DFT results

* zinc-blende GaN: hybrid DFT (HSE06) calculated bandgap 3.0 eV; vs measured: band gap = 3.24 eV (zincblende, 300 K, direct)
* Hf$_{2}$H$_{4}$SeS$_{3}$ in Cm: evGW0@r2SCAN calculated bandgap 2.4 eV
* Ti$_{3}$Ir$_{2}$Pt in P4/mmm: mBEEF calculated bandgap 0.0 eV
* AlNbO$_{4}$ in I4$_{1}$md, +2.25% shear strain between [001] and [100]: hybrid DFT (HSE06) calculated bandgap 3.8 eV
* FeSi-type RuSi in P2$_{1}$3, +1.5% uniaxial strain along [001]: TASK calculated bandgap 0.2 eV; vs measured: unstrained RuSi (P213): band gap = 0.31 eV (activated resistivity)
* OsP$_{2}$ in Pnnm, on the lattice of OsAs2: hybrid DFT (HSE06) calculated bandgap 1.2 eV; vs measured: unstrained OsP2 (Pnnm): optical gap = 1.2 eV (ceramic, 298 K, diffuse reflectance)
* Cr$_{2}$Tl in I4/mmm: hybrid DFT (HSE06) calculated bandgap 0.0 eV
* BaSb2O6 in P4/mmm, +1% biaxial strain in the (001) plane: hybrid DFT (HSE06) (remark: doubtful) calculated bandgap 0.5 eV
* HfTiMoPt in P4mm: hybrid DFT (HSE06) calculated bandgap 0.0 eV
* Hf$_{2}$TiPt$_{9}$ in P$\bar{3}$m1, -2.25% biaxial strain in the (0001) plane: r2SCAN+rVV10 calculated bandgap 0.0 eV
* LiIrBi$_{2}$O$_{6}$ in R3, -2.4% biaxial strain in the (11-20) plane: DFT (PBEsol) calculated bandgap 0.0 eV
* SnSi$_{5}$C$_{6}$ in P3m1: rSCAN calculated bandgap 1.1 eV
* RuRh2Pt in I-4m2, +1.5% uniaxial strain along [001], other dimensions held: WC calculated bandgap 0.0 eV
* ordered ZnS$_{0.75}$Te$_{0.25}$ in I$\bar{4}$2m: WC+SOC calculated bandgap 1.3 eV
* α-Ti in P6$_{3}$/mmc, +1.5% biaxial strain in the (10-10) plane: HSE03 calculated bandgap 0.0 eV; vs measured: unstrained Ti (P63/mmc): band gap = 0 eV (a metal, no gap)
* PbSi$_{3}$CGe$_{3}$ in Amm2, +2.25% biaxial strain in the (010) plane: hybrid DFT (HSE06) calculated bandgap 0.0 eV
* Cu$_{2}$O in P4$_{3}$2$_{1}$2: hybrid DFT (HSE06) calculated bandgap 1.2 eV; vs measured: Cu2O (cuprite, Pn-3m): band gap = 2.2 eV
* Pb$_{2}$Zn$_{5}$S$_{5}$Te$_{2}$ in R3m, on the lattice of Cd2Zn5S5Te2: hybrid DFT (HSE06) calculated bandgap 1.3 eV
* ordered BaAs$_{2.25}$P$_{0.75}$ in P1: DFT (PBEsol) calculated bandgap 0.9 eV
* CaO in Cmcm: HSE12s calculated bandgap 5.1 eV; vs measured: CaO (Fm-3m): band gap = 6.9 eV (direct, optical)
* CaAg$_{2}$ in Imma, -1.5% biaxial strain in the (010) plane: hybrid DFT (HSE06) calculated bandgap 0.0 eV
* ilmenite-type NaNbO3 in R-3: PBE0-1/3 calculated bandgap 7.2 eV; vs measured: NaNbO3 (Pbcm): band gap = 3.4 eV (approximate typical value)
* cristobalite SiO$_{2}$ in P4$_{1}$2$_{1}$2: hybrid DFT (HSE06) calculated bandgap 7.5 eV; vs measured: SiO2 (phase not stated): band gap = 9.0 eV (indirect)
* YSc$_{2}$InN$_{4}$ in P4mm, +0.75% biaxial strain in the (001) plane: hybrid DFT (HSE06) calculated bandgap 1.5 eV